Simulation summary

Compound; Symmetry; Case; Method; Remark; Result; experiment
HfO8V2Zr; C222, no. 21; -; PET-OMat-S (machine-learned potential); -; atomic volume 12.9 Å³ per atom; -
HfMg2O6Ti; Fm-3m, no. 225; -; r2SCANh; -; theoretical energy gap 2.66 eV; -
NbTi; Pm-3m, no. 221; -; rVV10; -; atomic volume 17.7 Å³ per atom; -
CN4Si2; P2_1/m, no. 11; uniaxial [010] strain of +2%, laterally clamped; DFT (PBEsol); without LO-TO splitting; top zone-centre optical mode 1186 cm⁻¹; -
InOCl; -; sheet, +2.4% biaxial strain in its plane; DFT (PBE); -; "elastic strain energy 9.876 meV atom⁻¹; mean in-plane 2D stress (positive = tensile) 2.649 N/m"; -
La2NbO7Sc; Ama2, no. 40; -; DFT-LDA; -; atomic volume 13.1 Å³ per atom; -
Ga2Ir2Sb2Y3; C2/m, no. 12; uniaxial [001] strain of +1.5%, laterally clamped; SevenNet-0 (machine-learned potential); -; "elastic strain energy 1.877 meV atom⁻¹; uniaxial stress (tension positive) 1.845 GPa"; -
Mo2N3Ta; P-6m2, no. 187; -; PET-OMat-S (machine-learned potential); -; "Hill-averaged shear modulus G_H 204.9 GPa; Young's modulus (Voigt–Reuss–Hill average) 511.0 GPa; elastic stiffness c11 520.2 GPa; elastic stiffness c12 209.6 GPa; elastic stiffness c13 218.4 GPa; elastic stiffness c33 734.8 GPa"; -
antifluorite dipotassium sulfide; -; -; PET-OMat-S (machine-learned potential); -; atomic volume 34.7 Å³ per atom; volume 33.65 Å³/atom (diffraction)
F12K4MnPt; R-3m, no. 166; -; HSE06 hybrid DFT; -; theoretical energy gap 4.17 eV; -
Ge5N8Si; Pm, no. 6; (100) biaxial strain, ε = +2%; DFT (PBEsol); -; "first-shell N bond distance (max.) 1.887 Å; lattice strain perpendicular to the (100) planes -1.680 %"; -
CaCu5; P6/mmm, no. 191; (0001) biaxial strain, ε = +1.5%; r2SCAN meta-GGA; -; lattice strain perpendicular to the (0001) planes -1.334 %; -
AlB7N8; Cm; at 4 GPa; PBE+D3(BJ); -; "first-shell N bond distance (max.) 1.537 Å; ΔV/V -11.64 %"; -
face-centered cubic copper; -; -; DFT-LDA; -; "DOS near E_F (about ±0.2 eV) 0.279 states/eV per atom; Fermi-surface average of v_F 11.49 10⁵ m/s; Hill-averaged shear modulus G_H 70.96 GPa; Young's modulus (Voigt–Reuss–Hill average) 190.6 GPa; elastic stiffness c11 247.9 GPa; elastic stiffness c12 179.3 GPa"; shear modulus 48 GPa (polycrystal, 293 K), Young's modulus 130 GPa (soft), C11 168.4 GPa (fcc), C12 121 GPa (single crystal, 300 K)
beta-quartz germanium oxide; -; under 4 GPa pressure; DFT (PBEsol); doubtful; direction-averaged hole mass m_h (harmonic mean) 3.433 m_0; -
AlInN4Sc2; R-3m, no. 166; (0001) biaxial strain, ε = +1.2%; DFT (PBE); -; theoretical energy gap 1.35 eV; -
Cu2NiSn; Fm-3m; -; DFT (PBE); -; atomic volume 14.1 Å³ per atom; volume 13.26 Å³/atom (diffraction)
face-centered cubic iridium; -; -; DFT (PBEsol); -; "elastic stiffness c44 283.7 GPa; VRH Poisson's ratio 0.241; longitudinal sound speed in the polycrystalline material 5.617 km s⁻¹; polycrystalline shear wave velocity 3.281 km s⁻¹; elastic-constant Debye temperature T_D 448.6 K"; C44 256 GPa (single crystal, 300 K), Poisson's ratio 0.26 (fcc, 298 K, annealed), longitudinal speed of sound 5.38 km/s (298 K), transverse speed of sound 3042 m/s (polycrystal, 293 K), Debye temperature 425 K (fcc, 0 K)
GeSbScTe4; R3m, no. 160; -; rev-vdW-DF2; -; atomic volume 30.9 Å³ per atom; -
InN4Sc3; Pm-3m, no. 221; under 20 GPa pressure; MACE-MPA-0 (machine-learned potential); -; atomic volume 10.9 Å³ per atom; -
Co2InScZr; Cmmm, no. 65; under 5 GPa pressure; DFT-LDA; -; theoretical energy gap 0.00 eV; -
HfSi4TaTi2; Pmmm, no. 47; under 8 GPa pressure; DFT (PBEsol); -; DOS near E_F (about ±0.2 eV) 0.523 states/eV per atom; -
Ga2In2SSe3; -; 2D sheet; HSE06 hybrid DFT; doubtful; ionization potential (IP) 6.64 eV; -
SSeW; P-6m2, no. 187; -; r2SCAN meta-GGA; doubtful: it includes the strain energy of another functional's geometry; formation energy from the elements -0.75 eV per atom; -
L10 CuNi; P4/mmm, no. 123; [100] axis strained uniaxially by +1%; DFT (PBE); -; "elastic strain energy 0.636 meV atom⁻¹; uniaxial stress (tension positive) 1.441 GPa"; -
Ca2Hg3Ge; R-3m; +1% uniaxial strain along [11-20]; DFT (PBEsol); -; atomic volume 22.6 Å³ per atom; -
TiNbO4; Cmmm; -; DFT-LDA; -; DOS near E_F (about ±0.2 eV) 0.561 states/eV per atom; -
GaInO3 II; -; [0001] axis strained uniaxially by -1.5%; r2SCAN+rVV10; -; theoretical lowest direct band-gap energy E_dir 2.418 eV; unstrained GaInO3 (β-Ga2O3 type, C2/m): band gap 3.3 eV (approximate)
Mo3Se4Te4Ti; -; 2D sheet, at the lattice parameters of Hf3TiSe4Te4; PBEsol+SOC; doubtful; ionization potential (IP) 5.14 eV; -
AgCaP; P-62m, no. 189; -; DFT (PBEsol); -; atomic volume 19.1 Å³ per atom; volume 19.93 Å³/atom (diffraction)
2H delafossite copper(I) aluminate; -; under 10 GPa pressure; PBE+D3; -; atomic volume 9.5 Å³ per atom; CuAlO2 (P63/mmc) at ambient pressure: volume 9.99 Å³/atom (diffraction)
rock-salt nickel monoxide; -; -; PET-MAD-S 1.6 (machine-learned potential); -; atomic volume 8.7 Å³ per atom; volume 9.12 Å³/atom (diffraction)